First-principles data

Formula; Space group; Theory; Static dielectric constant κ; experiment
orthorhombic SrHfO3; Pnma; r2SCAN; 29.5; static permittivity 31 (ceramic, at 1 MHz)
ZnTa2O6; P-3; HSE06; 35.6; ZnTa2O6 (Pbcn): static permittivity 38 (ceramic, at microwave frequency)
CrNbO4; P2/c; PBEsol+U; 25.4; CrNbO4 (P42/mnm): static permittivity 22 (ceramic, at 4 GHz)
BaTaO2N; Pmc2_1; r2SCANh; 31.8; BaTaO2N (alloy, Pm-3m): static permittivity 220 (film, low-frequency dielectric measurement)
CaCoTi2O6; R3; r2SCAN+U, with HSE06's ε∞; 19.0; -
Sr18NiTi8O36; C2/m; r2SCAN; 44.0; -
CoTa2O6; P4_2/mnm; r2SCAN+U, with HSE06's ε∞; 30.6; static permittivity 29 (microwave dielectric measurement)
Ba3Si6O7(CN2)2N4; P1; PBE0; 7.9; -
Na3Li3Fe3(PO4)4; I2_13; r2SCAN+U, with HSE06's ε∞; 10.4; -
Li4LuSc3C2O4; C2/m; r2SCAN; 40.4; -
Hf3Ti2GeO12; I4_1/a; r2SCAN; 28.2; -
Al7O3(PO4)5; P1; r2SCAN; 4.8; -
CaTi2O5; Pbam; r2SCANh; 27.1; -
Ga3AlGeTe4; P1; r2SCANh; 11.8; -
Cs4Al2O4(O2); C2/m; r2SCAN0; 7.4; -
Si19As6H6F4; P3; r2SCAN; 7.7; -